{"formula": "InAl3N2As2", "sg": "P3m1", "xc": "DFT-r2SCAN", "remark": "without LO-TO splitting", "top optical phonon [cm⁻¹]": 703}
{"formula": "infinite-layer LaNiO2", "case": "biaxial ε∥ = -1%, (100) plane", "xc": "DFT-HSE06", "remark": "doubtful; without LO-TO splitting", "top optical phonon [cm⁻¹]": 585}
{"formula": "Hf3O8Sn", "sg": "I-42m", "case": "biaxial ε∥ = +2.4%, (001) plane", "xc": "DFT-r2SCAN", "remark": "without LO-TO splitting", "top optical phonon [cm⁻¹]": 690}
{"formula": "HfO8Sr6", "sg": "Fm-3m", "xc": "PET-OMAD-S (machine-learned potential)", "remark": "without LO-TO splitting", "top optical phonon [cm⁻¹]": 567}
{"formula": "BiInSe3", "sg": "R3m", "xc": "rVV10", "remark": "without LO-TO splitting", "top optical phonon [cm⁻¹]": 176}
{"formula": "Au5Sc", "sg": "F-43m", "xc": "DFT (LDA)", "remark": "without LO-TO splitting", "top optical phonon [cm⁻¹]": 286}
{"formula": "GaLa2Pd", "sg": "Amm2", "xc": "DFT-r2SCAN", "remark": "without LO-TO splitting", "top optical phonon [cm⁻¹]": 159}
{"formula": "Rh2GaGe", "sg": "Fm-3m", "xc": "optB88-vdW", "remark": "without LO-TO splitting", "top optical phonon [cm⁻¹]": 180}
{"formula": "Ag3BiSe4", "sg": "P-43m", "xc": "PET-OMAD-S (machine-learned potential)", "remark": "without LO-TO splitting", "top optical phonon [cm⁻¹]": 170}
{"formula": "Zn4S3Te", "sg": "R3m", "case": "-4.5% uniaxial strain along [0001]", "xc": "PET-OMAD-S (machine-learned potential)", "remark": "without LO-TO splitting", "top optical phonon [cm⁻¹]": 353}
{"formula": "Pt2Mo-type Ni2V", "sg": "Immm", "case": "+1.6% (010) biaxial strain, out-of-plane dimension fixed", "xc": "DFT-r2SCAN", "remark": "without LO-TO splitting", "top optical phonon [cm⁻¹]": 262}
{"formula": "BiNbO4", "sg": "C2/c", "case": "-2% biaxial strain in the (001) plane", "xc": "DFT-HSE06", "remark": "without LO-TO splitting", "top optical phonon [cm⁻¹]": 771, "measured": "unstrained BiNbO4 (Pnna): highest zone-centre phonon 894 cm⁻¹ (powder, Raman scattering at room temperature)"}
{"formula": "AlOPSe3", "sg": "P1", "xc": "r²SCAN+D3(BJ)", "remark": "without LO-TO splitting", "top optical phonon [cm⁻¹]": 965}
{"formula": "HfP2V3", "sg": "I4mm", "xc": "DFT-HSE06", "remark": "without LO-TO splitting", "top optical phonon [cm⁻¹]": 445}
{"formula": "ZnSiAs2", "sg": "R3m", "case": "+1% biaxial strain in the (11-20) plane", "xc": "DFT-PBEsol", "remark": "without LO-TO splitting", "top optical phonon [cm⁻¹]": 419}
{"formula": "AlW3", "sg": "P4/mmm", "xc": "PET-MAD-S 1.6 (machine-learned potential)", "remark": "without LO-TO splitting", "top optical phonon [cm⁻¹]": 339}
{"formula": "LaRhTe", "sg": "F-43m", "xc": "DFT (LDA)", "remark": "without LO-TO splitting", "top optical phonon [cm⁻¹]": 161}
{"formula": "CuHfIrSc", "sg": "F-43m", "xc": "MACE-MPA-0 (machine-learned potential)", "remark": "without LO-TO splitting", "top optical phonon [cm⁻¹]": 214}
{"formula": "Cr2Ta2C3", "sg": "C2/m", "case": "+3% biaxial strain in the (010) plane, other dimensions held", "xc": "SevenNet-l3i5 (machine-learned potential)", "remark": "without LO-TO splitting", "top optical phonon [cm⁻¹]": 640}
{"formula": "C2Cu2N2OS", "sg": "Pm", "xc": "MACE-MPA-0+D3(BJ) (machine-learned potential)", "remark": "doubtful: it relaxed to a cell whose proportions differ from the given one's by over 8%; without LO-TO splitting", "top optical phonon [cm⁻¹]": 2241}
{"formula": "Hg3S2Te", "sg": "R3m", "xc": "Stillinger-Weber (force field)", "remark": "without LO-TO splitting", "top optical phonon [cm⁻¹]": 338}
{"formula": "CaAg2Sn3", "sg": "P6/mmm", "case": "on the lattice of BaAg2Sn3", "xc": "BLYP", "remark": "without LO-TO splitting", "top optical phonon [cm⁻¹]": 134}
{"formula": "Mg2O7Sb2", "sg": "C2/m", "xc": "HSEsol", "remark": "without LO-TO splitting", "top optical phonon [cm⁻¹]": 976}
{"formula": "AgGa2NaS2Te2", "sg": "C2", "case": "in the NaAgAl2S2Te2 lattice", "xc": "DFT-r2SCAN", "remark": "without LO-TO splitting", "top optical phonon [cm⁻¹]": 340}